Computed values

compound, space group, functional, theoretical bandgap [eV], measured
rutile-type OsO2, -, optB88-vdW, 0.0, -
cubic BAs, F-43m, GW (G0W0@PBE), 1.8, band gap = 1.8 eV (approximate value)
cubic Mo2 Ru1 W1, Fm-3m, DFT (r2SCAN), 0.0, -
antifluorite Li2O, -, GLLB-SC, 9.2, band gap = 8.0 eV